DFT results

[PBE] PbZnSeTe (P3m1), on the lattice of PbCdSeTe (remark: doubtful): mean electronic dielectric constant ε∞ = 8.726, static refractive index n(0) averaged over directions = 2.954
[PBE] SrHgPI (Pmm2) (remark: doubtful): mean electronic dielectric constant ε∞ = 7.269, static refractive index n(0) averaged over directions = 2.696
[PBEsol] rubidium gallium vanadium fluoride Rb4GaVF12 (P-3m1), -1.5% uniaxial strain along [0001] (remark: doubtful): mean electronic dielectric constant ε∞ = 2.303
[PBEsol] MgZn2O3 (P3m1) (remark: doubtful): mean electronic dielectric constant ε∞ = 4.298, static refractive index n(0) averaged over directions = 2.073
[PBEsol] Cd3F2Br4 (I4/mmm), +0.8% biaxial strain in the (001) plane: mean electronic dielectric constant ε∞ = 3.367
[PBE] Na4MgTe2Cl2 (I4/mmm), -1.5% uniaxial strain along [110] (remark: doubtful): mean electronic dielectric constant ε∞ = 4.582
[PBEsol] tetragonal zirconia, +2% biaxial strain in the (001) plane: mean electronic dielectric constant ε∞ = 5.591, static refractive index n(0) averaged over directions = 2.365, optical birefringence (extraordinary minus ordinary) = -0.206; vs experimental value: ZrO2 (tetragonal, P42/nmc): refractive index = 2.05 (film, visible region, approximate); unstrained ZrO2 (baddeleyite, P21/c): size of the birefringence = 0.07 (single crystal, at 589 nm); unstrained ZrO2 (tetragonal, P42/nmc): electronic permittivity = 4.9 (average over directions)
[PBE] TaNb3N4 (Pmm2) (remark: doubtful): mean electronic dielectric constant ε∞ = 23.12, static refractive index n(0) averaged over directions = 4.809
[LDA] chalcopyrite silver aluminum telluride, +3% uniaxial strain along [100], other dimensions held (remark: doubtful): mean electronic dielectric constant ε∞ = 9.354, static refractive index n(0) averaged over directions = 3.058
[PBE] Li3LaPAs (P3m1) (remark: doubtful): mean electronic dielectric constant ε∞ = 12.46, static refractive index n(0) averaged over directions = 3.529
[PBEsol] indium gallium aluminum phosphide InGaAlP3 (P3m1), +3% biaxial strain in the (0001) plane (remark: doubtful): mean electronic dielectric constant ε∞ = 10.66
[PBE] Al3PAsSb (Imm2) (remark: doubtful): mean electronic dielectric constant ε∞ = 10.18, static refractive index n(0) averaged over directions = 3.190
[PBE] Al2PAs (P-4m2), +5.4% shear strain between [100] and [001] (remark: doubtful): mean electronic dielectric constant ε∞ = 8.868, static refractive index n(0) averaged over directions = 2.978
[PBE+D3(BJ)] Mo4S5Se3 (P3m1), +1% biaxial strain in the (0001) plane (remark: doubtful): mean electronic dielectric constant ε∞ = 13.67, static refractive index n(0) averaged over directions = 3.697
[PBEsol] MgCd2SeTe2 (P3m1), -2.4% uniaxial strain along [1-100], other dimensions held (remark: doubtful): mean electronic dielectric constant ε∞ = 7.488, static refractive index n(0) averaged over directions = 2.736
[PBE+D3(BJ)] Hf2SSe3 (P3m1) (remark: doubtful): mean electronic dielectric constant ε∞ = 12.05
[PBEsol] calcium cadmium phosphide CaCd2P2 (P-3m1), -1.6% uniaxial strain along [11-20] (remark: doubtful): mean electronic dielectric constant ε∞ = 12.08, static refractive index n(0) averaged over directions = 3.476
[PBE+D3] Sr3AsCl3 (Pm-3m): mean electronic dielectric constant ε∞ = 4.430, static refractive index n(0) averaged over directions = 2.105, optical birefringence (extraordinary minus ordinary) = 0.000
[PBE+D3(BJ)] willemite-II silicon nitride (I-43d): mean electronic dielectric constant ε∞ = 4.664, static refractive index n(0) averaged over directions = 2.160, optical birefringence (extraordinary minus ordinary) = 0.000; vs experimental value: Si3N4 (P63/m): electronic permittivity = 4; Si3N4 (amorphous): refractive index = 2 (transparent range)
[PBEsol] chalcopyrite ZnSiAs2 (I-42d), -1% biaxial strain in the (001) plane (remark: doubtful): mean electronic dielectric constant ε∞ = 13.00, static refractive index n(0) averaged over directions = 3.606; vs experimental value: unstrained ZnSiAs2 (I-42d): electronic permittivity = 10.308 (in the basal plane), refractive index = 3.1 (experimental value quoted from a compilation)
[PBE] cinnabar-type mercury telluride, +0.5% biaxial strain in the (0001) plane (remark: doubtful): mean electronic dielectric constant ε∞ = 13.72, static refractive index n(0) averaged over directions = 3.704; vs experimental value: unstrained HgTe (F-43m): refractive index = 3.7; unstrained HgTe (zincblende, F-43m): electronic permittivity = 14
[PBEsol] vacancy-ordered double perovskite cesium hexabromoplatinate (remark: doubtful): mean electronic dielectric constant ε∞ = 4.038, static refractive index n(0) averaged over directions = 2.009; vs experimental value: refractive index = 1.972 (powder, at 589 nm, grain immersion in white light)
[RPBE] cristobalite-type boron phosphate (I-4), -0.5% uniaxial strain along [110]: mean electronic dielectric constant ε∞ = 2.583, static refractive index n(0) averaged over directions = 1.607; vs experimental value: unstrained BPO4 (high-cristobalite type, I-4): refractive index = 1.597 (at 589 nm, mean index); unstrained BPO4 (tetragonal I-4): electronic permittivity = 2.7 (single crystal, in the basal plane, 300 K, FTIR reflectivity)
[PBE] barium strontium zirconium oxide BaSrZr2O6 (Imm2): mean electronic dielectric constant ε∞ = 4.744, static refractive index n(0) averaged over directions = 2.178